{"formula": "rock-salt TbN", "xc": "MS2", "E_f [eV atom⁻¹]": -1.73, "observed": "formation enthalpy -350 kJ/mol (powder, 298 K, oxide melt solution calorimetry)"}
{"formula": "spinel CdCr2S4", "xc": "PBE+U", "Cr spin magnetic moment m_s [μB]": 2.95, "observed": "ordered moment 3 μB (normal cubic spinel, single crystal, for Cr, 2 K, SQUID magnetometry)"}
{"formula": "NdN", "sg": "Fm-3m", "case": "on the r2SCAN structure", "xc": "r2SCANh", "remark": "4f levels left out", "theoretical E_g (direct) [eV]": 0.73}
{"formula": "reedmergnerite (NaSi3BO8)", "xc": "DFT (r2SCAN)", "a [Å]": 6.816, "unit-cell edge length b [Å]": 7.184, "c [Å]": 7.437, "α [degrees]": 115.43, "beta [degrees]": 100.66, "lattice angle γ [degrees]": 107.00, "observed": "a = 7.839, b = 12.373, c = 6.807 Å (triclinic feldspar, B ordered in T1o, single crystal, 300 K, C-1 setting, single-crystal X-ray diffraction, on the paper's own axes)"}
{"formula": "geversite (PtSb2)", "case": "r2SCAN-optimized structure", "xc": "hybrid DFT (HSE06)", "theoretical energy band gap [eV]": 0.05, "observed": "band gap 0.1 eV"}
{"formula": "W", "sg": "Im-3m", "xc": "AM05", "elastic stiffness c33 [GPa]": 560, "elastic stiffness c44 [GPa]": 154, "elastic stiffness c66 [GPa]": 154, "observed": "C44 161 GPa (single crystal, 293 K)"}
{"formula": "Heusler Rh2MnSn", "sg": "Fm-3m", "xc": "DFT (PBEsol)", "E_f [eV atom⁻¹]": -0.38}
{"formula": "monoclinic GeP", "sg": "C2/m", "xc": "HSE06+D3", "V/N [Å³/atom]": 19.2, "observed": "volume 20.75 Å³/atom (90 K, diffraction)"}